First-principles data

Crystal, Space group, Case, lab value, Method, Result
Cl1 Mo1 Na3 O4, P4/nmm, -, -, DFT (PBEsol), formation enthalpy -2.0 eV/atom
B1 potassium bromide, -, r2SCAN+rVV10 optimized structure, band gap = 7.4 eV, r2SCANh, calculated minimum vertical gap between the valence and conduction bands 5.78 eV
B2 ScRh, Pm-3m, -, "formation enthalpy = -189 kJ/mol (powder, direct synthesis calorimetry)", DFT (PBE), formation enthalpy -1.0 eV/atom
rhombohedral elemental sulfur, R-3, -, "S (orthorhombic, Fddd): band gap = 2.6 eV", SCAN, calculated VBM–CBM gap 2.4 eV
rhombohedral cesium tribromogermanate, -, -, -, PBE0, calculated minimum vertical gap between the valence and conduction bands 2.87 eV
xenotime terbium(III) phosphate, -, -, -, rVV10, elastic modulus C33 349 GPa; elastic modulus C44 69.5 GPa; elastic modulus C66 15.8 GPa
trigonal trimagnesium dibismuthide, -, -, -, DFT (r2SCAN), elastic modulus C33 77.6 GPa; elastic modulus C44 14.3 GPa; elastic modulus C66 17.8 GPa
strontium (Sr), Fm-3m, -, volume = 56.32 Å³/atom (diffraction), optB88-vdW, atomic volume 52 Å3/atom